crystal, symmetry, case, method, remark, mean atomic volume [Å³/atom], experiment
B2 AlCo, Pm-3m, -, DFT (r2SCAN), doubtful, 11.3, -
Cd3ZnSe3Te, No. 8, -, Stillinger-Weber (force field), -, 27.8, -
WNi6Sn, No. 123, -, hybrid DFT (HSE06), -, 12.1, -
CuS, No. 59, -, r²SCAN+D3(BJ), -, 16.9, "CuS (P63/mmc): volume 16.82 Å³/atom (55 K, diffraction)"
Ga2STe2, No. 44, -, DFT-PBEsol, -, 28.0, -
NiPtAg2O4, No. 10, "ε_[010] = -1.5%, uniaxial", DFT (r2SCAN), -, 12.7, -
SrSnO3, No. 74, -, MACE-MPA-0 (machine-learned potential), -, 13.7, SrSnO3 (Pnma): volume 13.13 Å³/atom (diffraction)
CdZn2S3, No. 156, -, Stillinger-Weber (force field), -, 21.4, -
TaAs2, No. 2, -, DFT (r2SCAN), -, 18.1, -
ZrSn2S5Se, P3m1, -, MACE-MPA-0+D3(BJ) (machine-learned potential), -, 22.4, -
LiSrCuF6, P312, -, hybrid DFT (HSE06), -, 13.3, -
TiRhPdCu, No. 47, -, r²SCAN+D3(BJ)-ATM, -, 13.6, -
Ge2N2O, No. 9, -, DFT (r2SCAN), -, 13.3, Ge2N2O (Cmc21): volume 13.68 Å³/atom (diffraction)
beta-SrCN2, -, -, TPSS, -, 17.5, "volume 17.12 Å³/atom (293 K, diffraction)"
ScBiS3, R3c, -, DFT-PBEsol, -, 23.3, -
BaAs2, No. 15, -, OFR2, -, 27.9, BaAs2 (Pc): volume 28.99 Å³/atom (diffraction)
Hg2Zn3SeTe4, R3m, -, Stillinger-Weber (force field), -, 29.3, -
In3GaSb4, No. 115, -, hybrid DFT (HSE06), -, 33.5, -
Ga2BiSb, P-4m2, -, TM, -, 29.6, -
RhPS, No. 198, -, DFT (r2SCAN), -, 15.1, -
YZrBi, No. 129, -, OFR2, -, 25.9, -
mohite (Cu2SnS3), -, external pressure of 9 GPa, OFR2, -, 17.9, "Cu2SnS3 (Cc) at ambient pressure: volume 20.06 Å³/atom (293 K, diffraction)"
Rb2CN2, No. 12, -, hybrid DFT (HSE06), -, 21.1, -
SnPbSeTe, No. 25, -, MS1, -, 31.5, -